Calculated properties

## 1T-tantalum disulfide in P$\bar{3}$m1, trigonal, +2.4% biaxial strain in the (0001) plane
DFT (LDA) results
remark: without LO-TO splitting
top optical phonon: 367 cm-1
expt.: unstrained TaS2 (2H, P63/mmc): highest zone-centre phonon 404 cm⁻¹ (single crystal, 300 K, Raman spectroscopy)

## Mn$_{2}$CoAl$_{3}$ in P4/mmm, tetragonal
MVS results
remark: doubtful
density of states within about 0.2 eV of the Fermi level: 0.506 states/eV per atom
spin polarisation near the Fermi level: -21.57 %
largest spin moment on one atom: 3.131 μB